HSE06 gives Cs$_3$Bi in Fm$\bar{3}$m a calculated minimum vertical band gap of 1.417 eV.
PBEsol gives zinc-blende BP (+0.8% axial strain in the [001] direction) a calculated minimum vertical band gap of 3.324 eV. As measured, BP (F-43m) has a smallest direct gap of 4.25 eV (film, photo- and electroreflectance).
revPBE+D3(BJ) gives In2AlNP2 in Imm2 (remark: doubtful: the gap is so narrow that the bands may be crossed or inverted) a calculated minimum vertical band gap of 0.134 eV.
HSE06@PBE gives antifluorite Na$_2$S a calculated minimum vertical band gap of 3.481 eV.